With HSE06+BSE, we obtain for wolframite-type ScTaO4 (P2/c, No. 13) an electron–hole binding energy of the lowest direct excitonic state of 0.663 eV, an optical gap (lowest bright exciton) of 5.310 eV and a refractive index at 589 nm including excitonic effects of 2.260.

With CHGNet 0.3.0 (machine-learned potential), we obtain for InGa3PAs3 (R3m) (+2% uniaxial strain along [1-100]) (remark: without LO-TO splitting) a highest phonon wavenumber at q = 0 (without LO–TO splitting) of 226 cm-1.

Calculations on tetragonal CsMgH2F (P4/mmm, No. 123) with GGA-PBEsol yield a mean atomic volume of 14.8 Å³ per atom.

With TASK, we obtain for hexagonal GaAl2N3 (gallium aluminum nitride) (P63mc, No. 186) (at 12 GPa) a calculated smallest valence-to-conduction band gap at the same k-point of 5.084 eV. Experimentally, GaAl2N3 (alloy, P63mc) has a band gap of 4.87 eV (film, optical transmittance and reflectance).

Calculations on trigonal intermetallic Pd3AuSn2 (P-3m1, No. 164) with HSE yield a calculated energy gap of 0.00 eV.

Calculations on cubic AuPdSb (gold palladium antimonide) (P213, No. 198) with r²SCAN+rVV10 (remark: doubtful: it includes the strain energy of another functional's geometry) yield a heat of formation of -0.17 eV per atom.

Calculations on open-framework Si (Si24) (-0.5% biaxial strain in the (010) plane) with GGA-PBEsol yield a lowest optical-branch frequency at the BZ center (negative for an imaginary mode) of 52.94 cm-1.

With HSE, we obtain for tetragonal intermetallic MgTi2Mo (P4/mmm, No. 123) (remark: doubtful: it includes the strain energy of another functional's geometry) a heat of formation of -0.01 eV per atom.

With vdW-DF3-opt2, we obtain for Ca2MgTe3 (P-3m1) a mean atomic volume of 29.8 Å³ per atom.

With GGA-PBEsol, we obtain for orthorhombic intermetallic InCu2Bi (Pmmn, No. 59) (remark: without LO-TO splitting) a highest phonon wavenumber at q = 0 (without LO–TO splitting) of 222 cm-1.

With r²SCAN, we obtain for orthorhombic ZnHg2Te3 (zinc mercury telluride) (I212121, No. 24) a heat of formation of -0.21 eV per atom.

With rev-vdW-DF2, we obtain for tetragonal intermetallic TaNb2Mo5 (I4/mmm, No. 139) (-1.5% biaxial strain in the (001) plane) a density of states within about 0.2 eV of the Fermi energy of 0.546 states/eV per atom, a strain-induced change in total energy of 10.52 meV atom⁻¹ and an average of the two in-plane principal stresses (tension taken as positive) of -7.015 GPa.

With MACE-MPA-0 (machine-learned potential), we obtain for tetragonal Ba4Sn3O10 (barium tin oxide) (I4/mmm, No. 139) a heat of formation of -2.39 eV per atom.

With GGA-PBEsol, we obtain for orthorhombic GeSn2SiO8 (Cmm2, No. 35) a transverse elastic wave velocity in the polycrystal of 4.323 km/s and a Debye temperature Θ_D from the average sound velocity of 657.7 K.

With r²SCAN, we obtain for Ca2Ta2O7 (Fd-3m) (remark: doubtful: two programs disagree under PBEsol) an ε(0) of 62.7. Experimentally, Ca2Ta2O7 (monoclinic weberite polytype) has a static permittivity of 22.6 (ceramic, microwave frequency, corrected for porosity).

With GGA-PBEsol, we obtain for CsRbH4N2 (Pm) (-1.5% biaxial strain in the (001) plane) an ε(0) of 18.6.

Calculations on Cs2KAuF6 (Fm-3m) with GGA-PBEsol (remark: doubtful: a missing or small moment may come from starting with too little spin, or none) yield a calculated energy gap of 0.00 eV.

Calculations on monoclinic MgHgZnCdTe4 (Cm, No. 8) with r²SCAN yield an electron band mass of 0.10 m_e.

With SCAN+rVV10, we obtain for tetragonal intermetallic FeNi3Al4 (P4/mmm, No. 123) (+2.4% biaxial strain in the (100) plane) a density of states within about 0.2 eV of the Fermi energy of 0.569 states/eV per atom, a strain-induced change in total energy of 11.96 meV atom⁻¹ and an average of the two in-plane principal stresses (tension taken as positive) of 6.973 GPa.

Calculations on monoclinic HgYOSe (C2, No. 5) with GGA-PBEsol (remark: without LO-TO splitting) yield a highest phonon wavenumber at q = 0 (without LO–TO splitting) of 536 cm-1.

Calculations on trigonal Cs6OTe2 (P-3m1, No. 164) with optPBE-vdW yield a calculated energy gap of 1.59 eV.

With r²SCAN+D3(BJ), we obtain for 2H-SnS2 (-1.5% biaxial strain in the (0001) plane) an a-axis lattice constant of 3.603 angstrom, a c-axis lattice parameter of 6.010 angstrom, a mass per unit volume of 4.492 g/cm^3, an avg. NN distance r_NN of 2.554 angstrom, a minimum first-shell coordination distance d_min of Sn of 2.554 angstrom and a distance from tin to the furthest atom in its first coordination sphere of 2.554 angstrom. In experiments on unstrained SnS2 (hP3, P-3m1), a = 3.64 Å. In experiments on unstrained SnS2 (hexagonal, P-3m1), the density is 4.5 g/cm³.

Calculations on tetragonal intermetallic InLa2 (I4/mmm, No. 139) with LDA yield a heat of formation of -0.39 eV per atom.

Calculations on tetragonal CsAgMgTe2 (cesium silver magnesium telluride) (I-4m2, No. 119) with r²SCAN (remark: without LO-TO splitting) yield a highest phonon wavenumber at q = 0 (without LO–TO splitting) of 248 cm-1.

With GGA-PBEsol, we obtain for monoclinic Co2Al2Si (cobalt aluminum silicide) (C2/m, No. 12) a calculated energy gap of 0.00 eV.

Calculations on Be2SrAs2 (P-3m1) with HSE yield an electron band mass of 0.38 m_e.

With r²SCAN, we obtain for orthorhombic intermetallic VWCuPt (Pmmm, No. 47) a mean atomic volume of 13.8 Å³ per atom.

Calculations on La2ZnO4 (I4/mmm) with HSE yield a lowest optical-branch frequency at the BZ center (negative for an imaginary mode) of 121.0 cm-1.

With GGA-PBEsol, we obtain for monoclinic Sr2P2O7 (C2/m, No. 12) a calculated energy gap of 4.96 eV.

Calculations on orthorhombic LaBr2Cl (Cmcm, No. 63) with HSE yield a G_H of 5.76 GPa, a polycrystalline Young's modulus (Hill) of 14.59 GPa, a maximum phonon frequency at Γ (simulation cell) of 227.9 cm-1, a Poisson's ratio (Voigt–Reuss–Hill average) of 0.266, a polycrystalline P-wave velocity of 2.100 km/s and a transverse elastic wave velocity in the polycrystal of 1.186 km/s.

With HISS, we obtain for Mg2Pb3S3Se2 (R-3m) (+2% biaxial strain in the (10-10) plane) a calculated energy gap of 1.06 eV.

Calculations on rhombohedral AuCrO2 (gold chromium oxide) (R-3m, No. 166) (on the lattice of AuNiO2) with SevenNet-0 (machine-learned potential) (remark: without LO-TO splitting) yield a highest phonon wavenumber at q = 0 (without LO–TO splitting) of 663 cm-1.